Calculations on LaGe [Cmcm] with MACE-MPA-0 (machine-learned potential) yield an enthalpy of formation of -0.54 eV atom⁻¹.
With SevenNet-l3i5 (machine-learned potential), we obtain for L12 Pt3Pb [Pm-3m] an enthalpy of formation of -0.10 eV atom⁻¹.
Calculations on a free-standing 2D crystal of Ni₂MnCl₆ with vdW-DF2 yield an enthalpy of formation of -1.12 eV atom⁻¹.
With LAK, we obtain for orthorhombic Ni₅CoPdMn [Pmm2, No. 25] (remark: doubtful: it includes the strain energy of another functional's geometry) an enthalpy of formation of 0.01 eV atom⁻¹.
Calculations on monoclinic NiPtGeSi [Pm, No. 6] with DFT-PBE yield an enthalpy of formation of -0.49 eV atom⁻¹.
With DFT-PBE, we obtain for cubic barium metatitanate [Pm3̄m, No. 221] an enthalpy of formation of -3.06 eV atom⁻¹. When BaTiO3 (P4mm) is measured, the formation enthalpy is -3.4405 eV/atom (298 K).
With PET-OMat-S+D3(BJ) (machine-learned potential), we obtain for WMo4S10 [Cm] an enthalpy of formation of -1.00 eV atom⁻¹.
With DFT-PBEsol, we obtain for orthorhombic Ni₂CoGe₆ [Immm, No. 71] an enthalpy of formation of -0.23 eV atom⁻¹.
Calculations on orthorhombic In₂Pd [Immm, No. 71] with DFT (LDA) yield an enthalpy of formation of -0.29 eV atom⁻¹.
With DFT-PBE, we obtain for tetragonal ZnNiLa₂Sb₄ [P4̄m2, No. 115] an enthalpy of formation of -0.69 eV atom⁻¹.
Calculations on orthorhombic MoWLa₂N₆ [Pmm2, No. 25] with RPBE (remark: doubtful: it includes the strain energy of another functional's geometry) yield an enthalpy of formation of -0.98 eV atom⁻¹.
Calculations on monoclinic AlGaS₃ [Cm, No. 8] with WC (remark: doubtful: it includes the strain energy of another functional's geometry) yield an enthalpy of formation of -0.85 eV atom⁻¹.
Calculations on monoclinic HfMg₄SiO₈ [C2/m, No. 12] with DFT-PBEsol (remark: doubtful: it includes the strain energy of another functional's geometry) yield an enthalpy of formation of -2.88 eV atom⁻¹.
Calculations on rhombohedral hafnium titanate [R3̄m, No. 166] with TPSS (remark: doubtful: it includes the strain energy of another functional's geometry) yield an enthalpy of formation of -3.18 eV atom⁻¹. In the lab, HfTiO4 (orthorhombic alpha-PbO2 type, disordered, Pbcn) shows a formation enthalpy of -2034 kJ/mol (powder, 298 K, oxide-melt solution calorimetry with tabulated oxide enthalpies).
Calculations on rhombohedral PtNi₄Si₃ [R3, No. 146] with RPBE yield an enthalpy of formation of -0.42 eV atom⁻¹.
Calculations on orthorhombic SnTiCa₂O₆ [Amm2, No. 38] with MACE-MPA-0 (machine-learned potential) yield an enthalpy of formation of -2.75 eV atom⁻¹.
With PBEsol+D3, we obtain for monoclinic Bi₃SbSeTe₅ [Cm, No. 8] (remark: doubtful: it includes the strain energy of another functional's geometry) an enthalpy of formation of -0.20 eV atom⁻¹.
With DFT (LDA), we obtain for tetragonal SnSi₂ [I4̄m2, No. 119] (remark: doubtful: it includes the strain energy of another functional's geometry) an enthalpy of formation of 0.16 eV atom⁻¹.
Calculations on monoclinic copper germanium sulphide [Cc, No. 9] with r2SCAN+rVV10 (remark: doubtful: it includes the strain energy of another functional's geometry) yield an enthalpy of formation of -0.46 eV atom⁻¹. As measured, it has a formation enthalpy of -214 kJ/mol (by electromotive force measurements).
Calculations on MoTi2Se6 [C2/m] with SCAN (remark: doubtful: it includes the strain energy of another functional's geometry) yield an enthalpy of formation of -0.95 eV atom⁻¹.
With PET-OMat-S (machine-learned potential), we obtain for TaWS3Se [P3m1] (remark: doubtful: it includes the strain energy of another functional's geometry) an enthalpy of formation of -0.85 eV atom⁻¹.
With WC, we obtain for tetragonal CuCo₂ [P4/mmm, No. 123] (remark: doubtful: it includes the strain energy of another functional's geometry) an enthalpy of formation of 0.90 eV atom⁻¹.
Calculations on MnFeAgGe [F-43m] with AM05 yield an enthalpy of formation of 0.26 eV atom⁻¹.
With DFT-r2SCAN, we obtain for Cu2CoSn [Fm-3m] (remark: doubtful) an enthalpy of formation of 0.27 eV atom⁻¹.
With DFT-PBE, we obtain for tetragonal NiLa₂SiS₆ [P4/mmm, No. 123] (remark: doubtful: it includes the strain energy of another functional's geometry) an enthalpy of formation of -1.24 eV atom⁻¹.
With PBE+U, we obtain for orthorhombic Ni₂CdP₂O₈ [Fddd, No. 70] an enthalpy of formation of -2.07 eV atom⁻¹.
With DFT-PBE, we obtain for Ga2NP [P3m1] an enthalpy of formation of -0.18 eV atom⁻¹.
Calculations on ScSbSe2Te2 [P-6m2] with MACE-MPA-0 (machine-learned potential) (remark: doubtful: it includes the strain energy of another functional's geometry) yield an enthalpy of formation of -0.58 eV atom⁻¹.
Calculations on cubic Ni₂CoPd [F4̄3m, No. 216] with DFT-r2SCAN (remark: doubtful: it includes the strain energy of another functional's geometry) yield an enthalpy of formation of 0.10 eV atom⁻¹.
Calculations on orthorhombic MgHg₂Se₂Te [Immm, No. 71] with DFT-PBE (remark: doubtful: it includes the strain energy of another functional's geometry) yield an enthalpy of formation of -0.32 eV atom⁻¹.
Calculations on rhombohedral AlCu₂Ag [R3̄m, No. 166] with PET-MAD-S 1.6 (machine-learned potential) yield an enthalpy of formation of -0.06 eV atom⁻¹.
Calculations on tetragonal AlCo₂Ti [P4/mmm, No. 123] with DFT-PBEsol yield an enthalpy of formation of -0.57 eV atom⁻¹. When AlCo2Ti (Fm-3m) is measured, the formation enthalpy is -220 kJ/mol (powder, 298 K, high-temperature direct synthesis calorimetry).